First-principles data

crystal, symmetry, theory, maximum on-site magnetic moment [μB], saturation magnetization [T], min(E_non-FM) − E_FM [meV per magnetic atom], measured
barium lanthanum cobalt oxide (BaLaCo2O6), "P42/mmc, tetragonal", r2SCAN, 2.63, 0.50, 20, "Ba0.5La0.5CoO3 (P4/mmm): saturation moment per atom 0.3 μB (5 K, SQUID magnetometry)"